1. orthorhombic Ta2O5 (Cmmm), (010) surface, slab thickness = 13.0 Å: DFT-PBEsol mean NN distance 1.929 angstrom, film thickness measured between the outermost atomic centers 11.02 angstrom, shortest nearest-neighbor distance 1.881 angstrom
2. B2 ScCu (Pm-3m), neutral Sc vacancy, 32-atom cell: DFT-PBE density of electronic states g(E) within roughly 0.4 eV on either side of the Fermi level 0.834 states/eV per atom
3. Hg3SeTe2 (P3m1), (11-20) surface, 6.8 Å film: DFT-PBEsol computed smallest valence-to-conduction band gap at the same k-point 0.668 eV
4. tetragonal PtNiCuAl3 (P4mm): DFT-r2SCAN cell parameter a 2.987 angstrom, c 8.758 angstrom
5. hexagonal La2O3 (P-3m1), (0001) surface, slab thickness = 6.2 Å: DFT-PBE computed electronic band gap 3.84 eV; vs measured: bulk La2O3 (P-3m1): band gap = 6.0 eV (approximate)
6. hexagonal-diamond Ge (P6_3/mmc), neutral fluorine at an interstitial site, periodic cell with 48 atoms: DFT-PBEsol computed electronic gap between occupied and empty levels 0.000 eV
7. hexagonal CsC8 (P6/mmm), (10-10) surface, slab thickness = 4.3 Å: DFT-PBEsol work function φ 4.20 eV
8. cubic Cd4TeSe3 (P-43m): DFT-PBE mean atomic volume 31.4 Å^3/atom
9. WB4 (Immm), Ta substituting for W, under +1.5% of biaxial strain in the (001) plane, 1 in 6: DFT-PBEsol density of electronic states g(E) within roughly 0.4 eV on either side of the Fermi level 0.136 states/eV per atom
10. monoclinic In5GaSe5S (Cm), 2D form, 1L: PBE+D3(BJ) mean NN distance 2.580 angstrom, height difference Δz between the highest and lowest atoms 5.492 angstrom, cell parameter a 3.949 angstrom, lattice constant b 20.50 angstrom
11. cubic Co3NiFe8 (Pm-3m), arsenic substitutional on iron, 1 of 16 replaced: DFT-PBEsol substitutional energy -1.66 eV
12. trigonal GaAlSb2 (P3m1), neutral antimony on the gallium site (site 2 of 3), relative to the pure elements, supercell of 36 atoms: PBE+D3(BJ) (remark: doubtful: it includes the strain energy of another functional's geometry) formation energy E_f 1.73 eV
13. orthorhombic PtPdGe2 (Pmc2_1), (010) surface, slab thickness = 18.4 Å: optB88-vdW work function φ 4.97 eV
14. monoclinic Ni2Cu3Al5 (Cm), (010) surface, slab thickness = 4.0 Å: DFT-PBEsol mean NN distance 2.413 angstrom, film thickness measured between the outermost atomic centers 2.302 angstrom, shortest nearest-neighbor distance 2.382 angstrom
15. monoclinic SnGe4 (C2/m), neutral tin on the germanium site (site 2 of 4), supercell size: 30 atoms, chemical potential limit: Ge-rich: WC (remark: doubtful: it includes the strain energy of another functional's geometry) formation energy E_f 0.05 eV
16. MoSeTe (Pnma), sheet, 2 layers: r2SCAN+rVV10 work function φ 4.73 eV
17. orthorhombic Mg3ZnO4 (Pmm2), nitrogen substitutional on oxygen (site 4 of 4), 1 of 16 replaced: DFT-PBEsol cell parameter a 3.498 angstrom, lattice constant b 4.238 angstrom, c 6.022 angstrom, doped-site bond distance d_avg, averaged over the 5 nearest neighbours 2.040 angstrom, change in cell volume per atom 0.312 %
18. orthorhombic In2PAs (Pmn2_1), (100) surface, slab thickness = 8.6 Å: r2SCAN+D3(BJ) CBM depth below vacuum 4.00 eV
19. tetragonal Pb2MoWO8 (I-4), neutral hydrogen at an interstitial site, periodic cell with 24 atoms: DFT-PBE net spin magnetization integrated over the cell 1 μB, maximum spin magnetic moment on a single atom 0.741 μB
20. α-cristobalite SiO2 (P4_12_12), (001) surface, slab thickness = 5.3 Å: rev-vdW-DF2 CBM depth below vacuum 4.33 eV; vs measured: SiO2 (amorphous): electron affinity = 0.9 eV (298 K)
21. monoclinic Sc2GeSiO7 (Cm): SevenNet-0+D3(BJ) (machine-learned potential) mean atomic volume 12.1 Å^3/atom
22. CuFeCl4 (C2/m), sheet, 2 layers: DFT (LDA) total magnetic moment per atom 0.81 Bohr magnetons per atom
23. GaAl4P5 (Cm), Si substituting for P (site 3 of 5), 1 in 15: DFT-r2SCAN (remark: doubtful: it includes the strain energy of another functional's geometry) substitutional energy 2.78 eV
24. cubic Ba2ZrTiO6 (Fm-3m): PBEsol+U computed maximum gap around the Fermi energy 2.514 eV, computed electronic gap between occupied and empty levels 2.514 eV; vs measured: Ba2ZrTiO6 (alloy, Pm-3m): band gap = 3.3 eV (diffuse reflectance)